LiCaBN2 in I-4m2, no. 119 was studied in EV93, where its computed band gap equals 2.99 eV. PtAu4 in I4/m was studied in PBEsol, where its computed band gap equals 0.00 eV. beryllium nitride in P6_3/mmc, no. 194 (+2.4% biaxial strain in the (0001) plane, other dimensions held) was studied in RS-DDH, where its computed band gap equals 5.23 eV. Measurements on Be3N2 (Ia-3) find a band gap of 3.8 eV (film, ellipsometry). Bi4As2TeSe3 in Cm, no. 8 was studied in r²SCAN, where its computed band gap equals 0.21 eV. Cs2H2S in I4/mmm, no. 139 was studied in LDA, where its computed band gap equals 2.31 eV. ZnPb2HgS4 in P-42m, no. 111 was studied in rSCAN, where its computed band gap equals 0.88 eV. Al4AsSb3 in P-4m2 (-1% uniaxial strain along [100]) was studied in HSE06, where its computed band gap equals 1.51 eV. L12 trinickel silicide was studied in HSE12s, where its computed band gap equals 0.00 eV. When it is measured, the band gap is 0 eV (metallic, no gap).